We ran DFT-PBEsol on Al$_2$NP (#160) (-1.5% biaxial strain in the (0001) plane) and found that its energy relative to the unstrained cell is 4.074 meV/atom and its mean in-plane stress, positive in tension is -3.209 GPa.
We ran DFT (r2SCAN) on K4H2SeSI2 (Pm) and found that its mean distance from S to its nearest neighbour is 1.346 Å and its mean distance from Se to its nearest neighbour is 1.469 Å.
We ran DFT (r2SCAN) on Cu$_2$Mo (#191) and found that its density is 9.670 g/cm³, its mean distance to the nearest neighbour is 2.452 Å, its lattice constant a is 4.211 Å, its lattice constant c is 2.494 Å and its mean distance from the Mo site to its 14 nearest neighbours is 2.698 Å.
When CaGa2Te4 (P-42m) is calculated with hybrid DFT (HSE06) (remark: doubtful: it includes the strain energy of another functional's geometry), the formation energy is -0.71 eV per atom.
When HfPbSe3Te (P3m1) is calculated with HSE06+D3(BJ), the formation energy is -0.65 eV per atom.
We ran rMS-RPBEl on TiZrCSe (#160) and found that its volume is 14.9 Å³ per atom.
When Cd$_2$BeTe$_3$ (#156) (+2.4% biaxial strain in the (0001) plane) is calculated with mBEEF, the volume is 31.9 Å³ per atom.
When BiCa$_4$SeSI (#119) is calculated with WC, the formation energy is -1.59 eV per atom.
We ran DFT (r2SCAN) on TiRuPt (P63/mmc) and found that its resistivity from phonons at 300 K (in the basal plane) is 44.56 μΩ cm, its resistivity from phonons at 300 K (along c) is 22.83 μΩ cm, its electron-phonon coupling constant λ is 0.512 and its electrons' mean free path at 300 K is 4.639 nm.
When In$_4$AuPtSc$_6$ (#139) is calculated with r2SCAN+rVV10+SOC, the volume is 20.9 Å³ per atom.
When CoLuPO (#129) (+1.5% biaxial strain in the (001) plane) is calculated with r2SCAN+rVV10, the computed band gap is 0.00 eV.
When TiVAl6 (P4/mmm) is calculated with DFT-PBEsol, the phonon-limited resistivity at 300 K is 19.7 μΩ cm.
When LiS8 (P-1) is calculated with DFT (LDA), the volume is 19.1 Å³ per atom.
We ran DFT-PBEsol on ReK$_2$RbO$_4$ (#82) (-1.6% biaxial strain in the (001) plane) and found that its energy relative to the unstrained cell is 2.137 meV/atom and its mean in-plane stress, positive in tension is -1.110 GPa.
We ran DFT-PBEsol on CsCuTe (P63/mmc) and found that its bulk modulus is 32 GPa.
When Hg$_3$Zn$_3$Se$_2$S$_4$ (#8) is calculated with HISS, the volume is 23.4 Å³ per atom.
We ran EAM (force field) on Ag$_2$Au (#12) and found that its volume is 16.8 Å³ per atom.
We ran r2SCAN+D4 on tetragonal beryllium copper gallium sulfide (Be₂CuGaS₄) (I4̄2m, tetragonal) and found that its electron effective mass is 0.51 electron masses.
We ran HSE06+D3 on SnCu$_2$Cl$_6$ (#148) (remark: without LO-TO splitting) and found that its highest zone-center phonon is 303 cm⁻¹.
When GaAgS$_2$ (#160) is calculated with DD-RSH-CAM, the computed band gap is 1.95 eV. Experiment gives GaAgS2 (I-42d) a band gap of 2.76 eV (298 K).
We ran DFT (r2SCAN) on Al$_3$Ir$_2$Sc (#191) and found that its density of states within about 0.2 eV of the Fermi level is 0.557 states/eV per atom, its Drude plasma energy (mean over directions) is 5.212 eV, its Drude plasma energy (in the basal plane) is 4.006 eV, its Drude plasma energy (along c) is 7.029 eV, its resistivity times mean free path, ρλ (mean over directions) is 11.46 10⁻¹⁶ Ω m² and its resistivity times mean free path, ρλ (in the basal plane) is 14.14 10⁻¹⁶ Ω m².
We ran DFT (r2SCAN) on antiperovskite SnBa$_3$O and found that its lattice constant a is 5.468 Å, its density is 5.554 g/cm³, its mean distance to the nearest neighbour is 2.960 Å and its mean distance from Ba to its 2 nearest neighbours is 2.734 Å. Measurements on SnBa3O (Pm-3m) find a = 5.444 Å (single crystal, 295 K, single-crystal XRD).
When Sr6AsN (C2/m) (-2% uniaxial strain along [100]) is calculated with CHGNet 0.3.0 (machine-learned potential), the energy relative to the unstrained cell is 0.814 meV/atom and the uniaxial stress, positive in tension is -0.327 GPa.
We ran PET-OMat-S (machine-learned potential) on Al$_4$In$_3$P$_4$As$_3$ (#160) and found that its shear modulus (Hill average) is 35.56 GPa, its Young's modulus (Hill average) is 90.18 GPa, its elastic constant C11 is 117.6 GPa, its elastic constant C12 is 41.14 GPa, its elastic constant C13 is 33.85 GPa and its elastic constant C33 is 130.9 GPa.
We ran DFT (LDA) on BiIn$_2$Sb (#115) and found that its energy of mixing from InSb and InBi in the F-43m structure is 4.808 meV/atom.
We ran HSE06+D3(BJ) on Al$_3$Ga$_5$TeSe$_7$ (#156) and found that its lowest optical phonon at the zone centre (negative if imaginary) is 15.16 cm⁻¹.
When AuWZr$_2$ (#225) is calculated with PET-OMat-S (machine-learned potential), the formation energy is -0.16 eV per atom.
We ran optB86b-vdW on Ga$_2$AgHf (#123) and found that its density of states within about 0.2 eV of the Fermi level is 0.326 states/eV per atom and its mean Fermi velocity is 7.077 10⁵ m/s.
We ran HISS on SnBaN$_2$ (#129) (on the lattice of BaTiN2) and found that its computed smallest direct gap is 1.718 eV.
When AuAg (I41/amd) is calculated with PBEsol+D3(BJ), the volume is 16.2 Å³ per atom.
When CrWHf$_4$ (#123) is calculated with SCAN+rVV10, the magnetic moment is 0.49 μB per atom.
When InZnScLu (#139) is calculated with PET-OMAD-S (machine-learned potential), the bulk modulus is 70 GPa.